| Compound | Space group | measured | Method | Result |
|---|---|---|---|---|
| NiSr₂Si₃ | Pmm2, orthorhombic | - | r2SCAN | calculated band gap 0.0 eV |
| ZrNbCo | Ima2 | - | r2SCAN | volume 17 Å³ per atom |
| Pt2RhSb | Cmmm | - | r2SCAN | interband ε2 (3 eV) 23; interband ε2 (5 eV) 10 |
| Rh2GeAs | P21/m | - | r2SCAN | mean Bader charge (Rh) -0.27 e; mean Bader charge (Ge) 0.41 e; mean Bader charge (As) 0.12 e |
| Pt₁₄FeTi | P4/mmm, tetragonal | - | r2SCAN | resistivity times mean free path along worst axis 10.3 ×10⁻¹⁶ Ω m²; spin polarisation of current -3 % |
| InTaIr₂ | P4/mmm, tetragonal | - | r2SCAN | states at the Fermi level 0.51 per eV per atom |
| WTaZr | Imma, orthorhombic | - | r2SCAN | nearest neighbours (W–W) 2.68 Å; nearest neighbours (Ta–W) 2.73 Å; nearest neighbours (Zr–Ta) 3.17 Å |
| skutterudite Pt₄LaGe₁₂ | - | - | r2SCAN | absorption of a small sphere in water (400 to 700 nm) 11 μm²/μm³; absorption of a small sphere in water (700 to 1350 nm) 6.9 μm²/μm³ |
| TiPdZn2 | F-43m | - | r2SCAN | nearest neighbours (Pd–Zn) 2.66 Å; nearest neighbours (Ti–Pd) 2.66 Å; nearest neighbours (Ti–Zn) 2.66 Å |
| Au₃Ca₂ | P4/mbm, tetragonal | - | r2SCAN | mean Bader charge (Ca) 1.44 e; mean Bader charge (Au) -0.96 e |
| KCm₂NbO₆ | C2/m, monoclinic | - | r2SCAN | electrons per atom (filled shells, K 3p) 5.9; band centre from the valence band top (filled shells, K 3p) -13.26 eV; electrons per atom (filled shells, Cm 6d) 1.1; band centre from the valence band top (filled shells, Cm 6d) -3.75 eV; electrons per atom (filled shells, Cm 5f) 7.1; band centre from the valence band top (filled shells, Cm 5f) -1.33 eV |
| CoFeZrSc | F-43m, cubic | - | r2SCAN | largest spin moment within a sphere 1.44 μB |
| C15H14N2O4 | C2/c | - | r2SCAN+rVV10 | calculated least direct gap 3.22 eV |
| RhPSe | Pmn21 | - | r2SCAN | mean Bader charge (Rh) 0.15 e; mean Bader charge (P) 0.13 e; mean Bader charge (Se) -0.28 e |
| magnesium orthosilicate | Cmc2₁, orthorhombic | Mg2SiO4 (Pnma): optical gap 8.4 eV (optical absorption and reflectivity) | GW (G₀W₀@r2SCAN) | calculated least direct gap 8.33 eV; quasiparticle weight at valence top 0.82; quasiparticle weight at conduction bottom 0.86 |
| Rh₁₂Fe₃Cr | P4/mmm, tetragonal | - | r2SCAN | resistivity times mean free path along worst axis 10.9 ×10⁻¹⁶ Ω m²; spin polarisation of current 4 % |